{"formula": "tetragonal Mg12RhIn3 intermetallic", "sg": "P4/mmm", "case": "Ga atom occupying an In lattice site (Ga_In) (site 2 of 2), 1-in-6 replacement", "xc": "LAK", "remark": "doubtful: it includes the strain energy of another functional's geometry", "energy of substitution [eV]": 0.09}
{"formula": "(111) fluorite-type uranium dinitride surface", "case": "12.1 Å thick layer", "xc": "DFT-HSE06", "ionization potential [eV]": 5.99}
{"formula": "orthorhombic YPd3Au4 intermetallic", "sg": "Immm", "xc": "GAM", "average DOS within approximately ±0.2 eV of the Fermi level [states/eV per atom]": 0.378}
{"formula": "hexagonal Au2Ga2Sb (gold gallium antimonide)", "sg": "P63/mmc", "xc": "DFT-r2SCAN", "a [Å]": 4.322, "c-axis length [Å]": 12.97}
{"formula": "Fe2Mn", "sg": "P-3m1", "xc": "DFT (LDA)", "net magnetic moment μ [μ_B/atom]": 1.50}
{"formula": "Zr2Pt4S6AsSe5", "sg": "Cm", "case": "far pair", "xc": "rVV10", "remark": "doubtful: the result may have an error that comes from the set-up or the analysis", "energy change ΔE on forming the pair from isolated defects [eV]": 1.331}
{"formula": "rhombohedral WMoSe4 (tungsten molybdenum selenide)", "sg": "R3m", "case": "As atom occupying a Se lattice site (As_Se) (site 4 of 4), 1-in-16 replacement", "xc": "vdW-DF-cx", "calculated widest band gap in the vicinity of the Fermi level [eV]": 0.718, "calculated HOMO-LUMO energy gap ΔEHL [eV]": 0.000, "observed": "Mo0.5W0.5Se2 (monolayer, P63/mmc): optical gap 1.65 eV (monolayer, 12 K, photoluminescence)"}
{"formula": "monoclinic Fe3Ir8 intermetallic", "sg": "C2/m", "xc": "HISS", "net magnetic moment μ [μ_B/atom]": 1.00}
{"formula": "orthorhombic Ga3InP2As2", "sg": "Amm2", "case": "Sn atom occupying an As lattice site (Sn_As), 1-in-8 replacement", "xc": "PET-OMat-S (machine-learned potential)", "energy of substitution [eV]": 1.49}
{"formula": "orthorhombic TaPd2 intermetallic", "sg": "Immm", "case": "Mg atom occupying a Pd lattice site (Mg_Pd), 1-in-18 replacement", "xc": "DFT-HSE06", "remark": "doubtful: it includes the strain energy of another functional's geometry", "energy of substitution [eV]": 0.99}
{"formula": "orthorhombic VPtB (vanadium platinum boride)", "sg": "Cmcm", "xc": "DFT-PBEsol", "average DOS within approximately ±0.2 eV of the Fermi level [states/eV per atom]": 0.573, "modulus of rigidity (Hill average) [GPa]": 101.2, "Young's modulus E in the Hill approximation [GPa]": 269.6, "Poisson's ratio (Voigt–Reuss–Hill average)": 0.333, "longitudinal wave speed cL in a polycrystal [km s⁻¹]": 5.593, "transverse acoustic velocity vT in polycrystalline form [km s⁻¹]": 2.801}
{"formula": "6H-silicon carbide", "sg": "P63mc", "case": "Mo atom occupying a Si lattice site (Mo_Si) (site 1 of 3), 16.7% Mo substitution", "xc": "DFT-r2SCAN", "a [Å]": 3.089, "c-axis length [Å]": 15.62, "mean dopant–neighbour distance over the 4 closest atoms [Å]": 2.037, "per-atom volume change ΔV/V0 [%]": 4.086}
{"formula": "tetragonal NbNi4P2 (niobium nickel phosphide)", "sg": "P42/mnm", "xc": "DFT-r2SCAN", "average DOS within approximately ±0.4 eV of the Fermi level [states/eV per atom]": 0.654}
{"formula": "monoclinic Ge2Sb2SeTe4", "sg": "Cm", "case": "Cd atom occupying a Sb lattice site (Cd_Sb) (next to 2 Se and 4 Te), 1-in-8 replacement", "xc": "DFT (LDA)", "remark": "doubtful: it includes the strain energy of another functional's geometry", "energy of substitution [eV]": -0.23}
{"formula": "orthorhombic Ag4Al3 intermetallic", "sg": "Immm", "case": "neutral Ag vacancy defect (Vac_Ag) (next to 7 Ag and 5 Al), Ag-rich environment, 35 atoms per supercell", "xc": "r²SCAN+D4", "remark": "doubtful: it includes the strain energy of another functional's geometry", "ΔEf [eV]": 0.85}
{"formula": "tetragonal HfScNi2Al10 intermetallic", "sg": "I4/mmm", "xc": "LAK", "average DOS within approximately ±0.4 eV of the Fermi level [states/eV per atom]": 0.305}
{"formula": "(110) rock-salt strontium sulfide surface", "sg": "Fm-3m", "case": "8.4 Å thick layer", "xc": "DFT-PBEsol", "CBM depth below vacuum [eV]": 1.91}
{"formula": "tetragonal Cu2ZnBr4 (copper zinc bromide)", "sg": "I-42m", "case": "(101) facet, 5.0 Å thick layer", "xc": "EV93", "ionization potential [eV]": 4.96}
{"formula": "cubic YScIrNi intermetallic", "sg": "F-43m", "case": "(110) facet, 11.6 Å thick layer", "xc": "HISS", "E_vac − EF [eV]": 3.55}
{"formula": "monoclinic As2Sb2Te2Se", "sg": "P21/m", "xc": "mBEEF", "remark": "doubtful: it includes the strain energy of another functional's geometry", "ΔH_mix relative to As2Sb2Te3 (R-3m) and As2Sb2Se3 (R-3m) [meV per atom]": 10.47}
{"formula": "4H-tin disulfide", "case": "Hf atom occupying a Sn lattice site (Hf_Sn), 1-in-8 replacement", "xc": "LAK", "calculated widest band gap in the vicinity of the Fermi level [eV]": 1.409, "calculated HOMO-LUMO energy gap ΔEHL [eV]": 1.409, "observed": "undoped SnS2 (4-layer polytype, P63mc): band gap 2.22 eV (optical absorption)"}
{"formula": "L12 Rh3V", "xc": "DFT-PBEsol", "average DOS within approximately ±0.4 eV of the Fermi level [states/eV per atom]": 0.730}
{"formula": "La12Y3Sc", "sg": "P4/mmm", "case": "neutral Y-on-La antisite (site 5 of 5), 32-atom cell, from the pure elements", "xc": "PET-MAD-S 1.6 (machine-learned potential)", "remark": "doubtful: it relaxed to a cell whose proportions differ from the given one's by over 8%", "ΔEf [eV]": 0.08}
{"formula": "(100) tetragonal vanadium dioxide surface", "sg": "I4/m", "case": "15.0 Å thick layer", "xc": "DFT-HSE06", "remark": "doubtful", "CBM depth below vacuum [eV]": 6.20}
{"formula": "βII-lithium manganese silicate", "case": "Cu atom occupying a Mn lattice site (Cu_Mn), 1-in-4 replacement", "xc": "vdW-DF-cx", "remark": "doubtful: the moment doesn't fit the electron count, so bands are partly filled on this k-mesh", "total magnetic moment per cell [μB]": 14.66, "largest local magnetic moment (spin contribution) [μB]": 4.338}
{"formula": "monoclinic Co3Se4O10Cl2", "sg": "C2/m", "case": "Cu atom occupying a Co lattice site (Cu_Co) (site 2 of 2), 1-in-6 replacement", "xc": "DFT-HSE06", "calculated HOMO-LUMO energy gap ΔEHL [eV]": 2.865, "total magnetic moment per cell [μB]": 16, "largest local magnetic moment (spin contribution) [μB]": 2.729}
{"formula": "rhombohedral Th3Pt4 intermetallic", "sg": "R-3", "case": "neutral Pt vacancy defect (Vac_Pt) (site 3 of 3), 28 atoms/cell", "xc": "DFT-r2SCAN", "average DOS within approximately ±0.4 eV of the Fermi level [states/eV per atom]": 0.655}
{"formula": "monoclinic Li4BaSrO4 (lithium barium strontium oxide)", "sg": "C2/m", "xc": "RPA@r²SCAN", "remark": "doubtful: it includes the strain energy of another functional's geometry", "E_form [eV atom⁻¹]": -2.28}
{"formula": "skippenite (Bi2Se2Te)", "sg": "R-3m", "case": "Na atom occupying a Bi lattice site (Na_Bi), 1-in-14 replacement", "xc": "MACE-MPA-0 (machine-learned potential)", "remark": "doubtful: it includes the strain energy of another functional's geometry", "energy of substitution [eV]": -0.54}
{"formula": "vanadium diselenide", "case": "two-dimensional (2D) nanosheet", "xc": "PBEsol+SOC", "ionization potential [eV]": 5.58}
{"formula": "trigonal AgAl5 intermetallic", "sg": "P-3m1", "xc": "EAM (force field)", "c44 [GPa]": 25.51, "Poisson's ratio (Voigt–Reuss–Hill average)": 0.357, "longitudinal wave speed cL in a polycrystal [km s⁻¹]": 5.542, "transverse acoustic velocity vT in polycrystalline form [km s⁻¹]": 2.616, "Debye temperature ΘD from the average sound velocity [K]": 343.4}
{"formula": "trigonal PtZrSe2Te2", "sg": "P3m1", "case": "P atom occupying a Se lattice site (P_Se) (next to 3 Zr), 1-in-8 replacement", "xc": "DFT (LDA)", "remark": "doubtful: it includes the strain energy of another functional's geometry", "energy of substitution [eV]": 1.03}